Calculated properties

| compound | symmetry | system | experimental value | functional | volume [Å³/atom] |
|---|---|---|---|---|---|
| tetragonal Ta2CuSnAs4 | I-42m | - | - | r2SCAN meta-GGA | 24.6 |
| rhombohedral Lu3O4F | R-3m | - | - | HSE06 hybrid DFT | 13.3 |
| orthorhombic ZrIr2Cu | Pmmn | - | - | r2SCAN meta-GGA | 15.3 |
| CsMnFeSb2 | P42/mmc | - | - | r2SCAN meta-GGA | 30.7 |
| hexagonal barium lithium fluoride | P63/mmc | - | - | r2SCAN meta-GGA | 12.7 |
| cubic Cu3Mg4HfO12 | Im-3 | - | - | DFT (PBEsol) | 9.9 |
| hexagonal YMnNi | P63/mmc | - | - | r2SCAN meta-GGA | 18.9 |
| stillwellite-type strontium borophosphate | - | - | volume = 11.54 Å³/atom (diffraction) | r2SCAN meta-GGA | 11.6 |
| tetragonal NbCo3Pt4 | P4/mmm | - | - | r2SCAN meta-GGA | 14.0 |
| orthorhombic barium aluminum sulfide | Cccm | - | - | r2SCAN meta-GGA | 25.8 |
| trigonal RbBiCo2O6 | P312 | no spin | - | r2SCAN+rVV10 | 15.4 |
| tetragonal MnCoNi | P4/nmm | - | - | r2SCAN meta-GGA | 11.8 |
| tetragonal ZnBeSe2 | P-4m2 | - | - | r2SCANh | 19.9 |
| tetragonal LiAl3P2S2 | P-4m2 | - | - | r2SCAN meta-GGA | 20.1 |
| GdYbAl6 | I4mm | - | - | r2SCAN meta-GGA | 19.3 |
| rhombohedral Y2Th2O7 | R-3m | - | - | r2SCAN meta-GGA | 14.2 |